AlSb (aluminum antimonide) (F-43m, cubic) | r2SCAN | G_Hill: 32.36 GPa | polycrystalline Young's modulus (Hill): 81.36 GPa | elastic tensor component C11: 86.09 GPa | elastic tensor component C12: 40.71 GPa | elastic tensor component C44: 41.05 GPa; vs experimental value: shear modulus 33 GPa (polycrystal, 298 K), Young's modulus 79.4 GPa (zincblende, isotropic polycrystal average), C11 87.69 GPa (zinc blende, 300 K), C12 44.2 GPa (300 K), C44 41.5 GPa (300 K)
Ir3Ag2Cu (P3m1) | PET-OMat-S (machine-learned potential) | G_Hill: 70.01 GPa | polycrystalline Young's modulus (Hill): 186.9 GPa | elastic tensor component C11: 347.6 GPa | elastic tensor component C12: 148.5 GPa | elastic tensor component C13: 111.9 GPa | elastic tensor component C33: 276.2 GPa
CO6Si2 (C2, monoclinic) | SevenNet-l3i5 (machine-learned potential) | G_Hill: 60.57 GPa | polycrystalline Young's modulus (Hill): 142.1 GPa | Poisson's ratio (Hill): 0.173 | polycrystalline longitudinal sound velocity: 7.377 km/s | polycrystalline transverse sound velocity: 4.640 km/s | θ_D from the mean sound velocity: 688.7 K
rock salt tin selenide | CHGNet 0.3.0 (machine-learned potential) | G_Hill: 2.74 GPa | polycrystalline Young's modulus (Hill): 8.06 GPa | elastic tensor component C11: 53.15 GPa | elastic tensor component C12: 42.86 GPa | elastic tensor component C44: 1.75 GPa | Poisson's ratio (Hill): 0.471; vs experimental value: SnSe (α, Pnma): shear modulus 16 GPa, Young's modulus 39 GPa, Poisson's ratio 0.22
Al3Pd12Zn (P4/mmm, tetragonal) | PET-OMat-S (machine-learned potential) | G_Hill: 37.25 GPa | polycrystalline Young's modulus (Hill): 103.5 GPa | elastic tensor component C11: 171.6 GPa | elastic tensor component C12: 147.3 GPa | elastic tensor component C13: 146.4 GPa | elastic tensor component C33: 174.5 GPa
Mn3Ag2Al5 (P4/mmm) | MACE-MPA-0 (machine-learned potential) | G_Hill: 42.28 GPa | polycrystalline Young's modulus (Hill): 112.7 GPa | elastic tensor component C11: 200.7 GPa | elastic tensor component C12: 64.88 GPa | elastic tensor component C13: 91.31 GPa | elastic tensor component C33: 125.9 GPa
SiSn (P63/mmc, hexagonal) | PET-OMAD-S (machine-learned potential) | G_Hill: 28.51 GPa | polycrystalline Young's modulus (Hill): 73.38 GPa | elastic tensor component C11: 97.09 GPa | elastic tensor component C12: 44.07 GPa | elastic tensor component C13: 31.19 GPa | elastic tensor component C33: 109.7 GPa
Ge5HfPb4 (I-4, tetragonal) | PET-OMat-S (machine-learned potential) | G_Hill: 11.25 GPa | polycrystalline Young's modulus (Hill): 30.85 GPa | elastic tensor component C11: 51.65 GPa | elastic tensor component C12: 33.27 GPa | elastic tensor component C13: 34.52 GPa | elastic tensor component C33: 49.67 GPa
CoFe2Ni (P4/mmm, tetragonal) | MACE-MPA-0 (machine-learned potential) | G_Hill: 57.32 GPa | polycrystalline Young's modulus (Hill): 153.2 GPa | elastic tensor component C11: 190.5 GPa | elastic tensor component C12: 116.3 GPa | elastic tensor component C13: 153.3 GPa | elastic tensor component C33: 199.6 GPa
ScTaO4 (scandium tantalate) (Cmmm, orthorhombic) | MACE-MPA-0 (machine-learned potential) | G_Hill: 89.83 GPa | polycrystalline Young's modulus (Hill): 232.3 GPa
Ga3InSb4 (P-4m2, tetragonal) | PET-OMat-S+D3(BJ) (machine-learned potential) | G_Hill: 25.23 GPa | polycrystalline Young's modulus (Hill): 64.39 GPa | elastic tensor component C11: 85.85 GPa | elastic tensor component C12: 21.31 GPa | elastic tensor component C13: 36.95 GPa | elastic tensor component C33: 68.93 GPa
CsF (cesium fluoride) (P63/mmc, hexagonal) | LDA | G_Hill: 4.53 GPa | polycrystalline Young's modulus (Hill): 12.83 GPa | E − E_rocksalt: 54.65 meV atom⁻¹ | Poisson's ratio (Hill): 0.417; vs experimental value: CsF (Fm-3m): Poisson's ratio 0.318 (Voigt-Reuss-Hill average of Haussühl's measured elastic constants); CsF (NaCl structure, Fm-3m): shear modulus 9.61 GPa (polycrystal, 298 K, Voigt-Reuss-Hill average of single-crystal constants, from single-crystal elastic constants), Young's modulus 25.41 GPa (polycrystal, 298 K, Voigt-Reuss-Hill average of single-crystal constants, from single-crystal elastic constants)